Calculated properties

With r²SCAN, we obtain for AuAg intermetallic (R-3m, no. 166) a D(E) averaged from about 0.2 eV below to about 0.2 eV above E$_{F}$ of 0.260 states/eV per atom, an average Fermi velocity of 14.21 10⁵ m/s, a Drude plasma energy ħω_p averaged over directions of 8.967 eV, an ab-plane unscreened plasma frequency of 9.194 eV, a bare c-axis plasma frequency ω$_{p}$,c of 8.493 eV and a product of resistivity and electron mean free path, averaged over directions of 8.761 10⁻¹⁶ Ω m². In experiments on Au0.5Ag0.5 (alloy, Fm-3m), the plasma energy is 9.02 eV (film, Drude term of a Drude plus two-critical-point model).
With PBEsol, we obtain for ScAlN$_{2}$ (scandium aluminum nitride) (P-4m2, no. 115) (+1% biaxial strain in the (001) plane) a computed direct band gap of 2.807 eV.
With TM, we obtain for bismuth monotelluride (Fm-3m, no. 225) (on the lattice of InTe) a computed band gap E$_{g}$ of 0.00 eV.
With PET-MAD-S 1.6 (machine-learned potential), we obtain for W$_{2}$AlC (tungsten aluminum carbide) (P6$_{3}$/mmc, no. 194) (-1.5% biaxial strain in the (10-10) plane) a cell volume per atom of 13.0 Å^3/atom.
With PBEsol, we obtain for Zr$_{6}$CN$_{5}$ (P-31m, no. 162) a min. optical phonon freq. at Γ (imag. as negative) of 180.2 1/cm, a phonon-induced electrical resistivity parallel to the basal plane at 300 K of 29.48 μΩ·cm, a phonon-limited resistivity along the c axis at 300 K of 13.67 μΩ·cm, an electron-phonon coupling constant λ of 0.375 and an electronic mean free path at T = 300 K of 8.848 nm.
With LDA, we obtain for CaAg$_{2}$Te$_{2}$ (calcium silver telluride) (P-3m1, no. 164) a cell volume per atom of 25.2 Å^3/atom.
With HSE06, we obtain for Cd$_{3}$Zn$_{2}$Se$_{2}$Te$_{3}$ (Imm2, no. 44) a computed direct band gap of 1.448 eV.
Calculations on GaAl2N3 (Imm2) with r²SCAN yield a static k value of 8.6.